Calculated properties

B2 cobalt aluminide, +1% (111) biaxial strain by EAM (force field) (remark: without LO-TO splitting) => top zone-centre optical mode 298 cm⁻¹
Ni5V (space group Cmmm, No. 65) by MACE-MPA-0 (machine-learned potential) (remark: without LO-TO splitting) => top zone-centre optical mode 266 cm⁻¹
SrGa3Al (space group I4mm) by PET-OMAD-S (machine-learned potential) => formation energy -0.38 eV per atom
SnLa4Ge3 (space group Cm, No. 8) by PET-OMat-S (machine-learned potential) (remark: without LO-TO splitting) => top zone-centre optical mode 162 cm⁻¹
Zn6Ru2Cd3Ca (space group R3m, No. 160) by DFT (PBEsol) => bulk elastic modulus 104 GPa
Ge5SiN8 (space group F-43m) by DFT (r2SCAN) => formation energy -0.19 eV per atom
TiNi4Au (space group F-43m) by r2SCAN-L => DOS within ~0.2 eV of E_F 0.661 states/eV per atom
Zn3MgS4 (space group P-43m, No. 215), cell parameters taken from Zn3CdS4 by DD-RSH-CAM => calculated electronic band gap 4.17 eV [experiment: Zn0.75Mg0.25S (alloy, P63mc): band gap = 3.95 eV (film, 300 K, optical transmission)]
GaIn4N3As2 (space group R3m, No. 160) by DFT (PBEsol) => mean atomic volume 19.0 A^3/atom
Ag3SeF (space group R3, No. 146) by SevenNet-0 (machine-learned potential) => bulk elastic modulus 36 GPa
Sn2BaCs2Te4 (space group C2/m, No. 12) by DFT (r2SCAN) => orientationally averaged effective hole mass (harmonic average) 0.625 mₑ
La2AgSi3 (space group P-6m2) by optB88-vdW => calculated electronic band gap 0.00 eV
Mg4PbTeS2Se2 (space group Cm, No. 8) by DFT (PBEsol) => formation energy -1.06 eV per atom
AgCu5 (space group Cmmm) by DFT (PBEsol) => lowest optical phonon frequency at Γ (imaginary shown as negative) 122.1 cm⁻¹
Al2SiSe (space group I-42d, No. 122) by PET-OMAD-S (machine-learned potential) => C44 38.37 GPa, Poisson's ratio (Voigt–Reuss–Hill average) 0.285, longitudinal sound speed in the polycrystalline material 5.987 km s⁻¹, polycrystalline transverse sound velocity 3.283 km s⁻¹, θ_D from elastic constants 381.7 K
CdPt4Ba (space group F-43m, No. 216), -2% (001) biaxial strain by DFT (r2SCAN) (remark: without LO-TO splitting) => top zone-centre optical mode 207 cm⁻¹
Al3GaPSb3 (space group Cm, No. 8) by HSE12s => calculated electronic band gap 1.13 eV
SiGeS2Se2 (space group P21) by SCAN (remark: doubtful: it includes the strain energy of another functional's geometry) => enthalpy of mixing ΔH_mix from the P21/c end members SiSSe and GeSSe -1.08 meV atom⁻¹
NaLiH2 (space group P4/mmm) by WC => calculated electronic band gap 3.56 eV
Cu4PtTa (space group F-43m, No. 216) by PET-OMat-S (machine-learned potential) => bulk elastic modulus 182 GPa
ScLu2Li3Se6 (space group P-31m, No. 162) by DFT (PBEsol) (remark: without LO-TO splitting) => top zone-centre optical mode 342 cm⁻¹
BiScSe3 (space group P21/m, No. 11) by r2SCAN0 => calculated direct band gap 2.708 eV
Al9TaTi2 (space group Fmmm, No. 69) by rev-vdW-DF2 (remark: doubtful: it includes the strain energy of another functional's geometry) => formation energy -0.38 eV per atom
Sr2Si3GeO10 (space group P-1) by DD-r2SCANH => calculated direct band gap 7.877 eV